Compound	Symmetry	System	Functional	Remark	Result	observed
TiTaC2	R-3m	-	r2SCAN	-	modulus of elasticity in shear 223 GPa; Young's modulus of elasticity 536 GPa	-
Sr2SnWO6	P-1	-	r2SCAN+rVV10	-	ΔE_f -2.68 eV atom⁻¹	-
La₅P₃Te	Cmcm	-	HSE06	-	magnetic moment per atom 0.09 μ_B/atom	-
Ca₂LuY₂Co₅C₅	Pmmm	-	r2SCAN	-	mass density 5.65 g/cm³; energy relative to competing phases 89 meV per atom; energy of cohesion 5.43 eV atom⁻¹; density of states at the Fermi level 0.47 per eV per atom	-
lithium hexafluoroarsenate(011̄2)	R3̄	-	r2SCAN	-	surface energy σ 0.15 J/m²	-
NiB2O4	C2/c	-	r2SCAN+U	-	ΔE_f -2.15 eV atom⁻¹	-
copper selenophosphate(110)	Pmn2₁	-	r2SCAN	-	surface energy σ 0.20 J/m²	-
Li₃SrCuTe₃	R3m	-	HSE06	-	theoretical band-gap energy 2.45 eV	-
Ag₂MgO₂	I4̄2d	-	r2SCAN	-	magnetic moment per atom 0.00 μ_B/atom	-
FeNb₄Te₄	Ibam	-	r2SCAN+rVV10	the magnetic order is undecided	magnetic moment per atom 0.00 μ_B/atom	-
ScWAs₃	P2₁/m	-	r2SCAN+rVV10	-	theoretical band-gap energy 0.00 eV	-
Y2Mn2Te5	Immm	-	r2SCAN+rVV10	-	volume per atom 32.4 Å³/atom	-
BaCu4N2	P-1	-	r2SCAN	-	ΔE_f -0.25 eV atom⁻¹	-
BaNi₂Cu₂Au₂ZnSn₂	Cmmm	-	r2SCAN	-	mass density 8.83 g/cm³; energy relative to competing phases 229 meV per atom; energy of cohesion 3.55 eV atom⁻¹; density of states at the Fermi level 0.42 per eV per atom	-
Sr₂InAlO₅	Pbcn	-	r2SCAN	-	volume per atom 14.6 Å³/atom	-
MnInO(AsO₄)	Pnma	-	r2SCAN+U+rVV10	-	mass density 5.11 g/cm³; energy relative to competing phases 27 meV per atom	-
Cu3InAlBi3	P-1	-	r2SCAN+rVV10	-	ΔE_f -0.07 eV atom⁻¹	-
tungsten pentoxide	P3̄m1	-	r2SCAN+U	-	mass density 5.14 g/cm³	-
Ru5PdGa6	Immm	-	r2SCAN	-	magnetic moment per atom 0.00 μ_B/atom	-
Bi₂OS₂	P4/nmm	-	HSE06 with spin-orbit coupling	-	theoretical band-gap energy 0.68 eV	band gap = 0.99 eV (tetragonal layered, CeOBiS2 type, powder, diffuse reflectance)
ZrCo₄Rh₅	P4/m	-	r2SCAN	-	K_0 210 GPa	-
ZrTiO4	P2/c	-	the RPA on formation and cohesion (on r2SCAN's orbitals)	from hcp Zr and hcp Ti	formation energy E_f at the RPA level -3.38 eV atom⁻¹	ZrTiO4 (Pbcn): formation enthalpy = -2024.1 kJ/mol (298 K)
Nb₅Fe₃	R3̄m	-	r2SCAN	-	volume per atom 15.7 Å³/atom	-
PdGeAs₂	Pna2₁	-	r2SCAN+rVV10	-	ΔE_f -0.25 eV atom⁻¹	-
Co2GeO4	I-42d	-	r2SCAN	-	K_0 113 GPa	Co2GeO4 (Fd-3m): bulk modulus = 192 GPa
tellurium monoxide	P2₁	-	r2SCAN+rVV10	-	ΔE_f -0.80 eV atom⁻¹	-
Ni₃PdPtCu₃	P4mm	-	LDA	-	ΔE_f -0.04 eV atom⁻¹	-
Sr₂Bi₂O₇	Imma	start: HSE06	G0W0 from HSE06 (with r2SCAN's spin-orbit coupling added)	-	spin-orbit-corrected minimum direct gap from HSE06-based G₀W₀ 2.45 eV; smallest vertical gap relative to the band gap E_g, both from HSE06-based G₀W₀ with spin-orbit effects included 0.12 eV	-
AlB₄O₆N	F4̄3m	-	r2SCAN	-	ΔE_f -2.56 eV atom⁻¹	-
HgBe₃O₄	I4̄2m	-	r2SCAN+rVV10	-	magnetic moment per atom 0.00 μ_B/atom	-
AgCuAl₂O₄	P6̄m2	-	r2SCAN	-	ΔE_f -2.23 eV atom⁻¹	-
Cu₃FeO₆	Ibca	-	r2SCAN+U	-	ΔE_f -0.76 eV atom⁻¹	-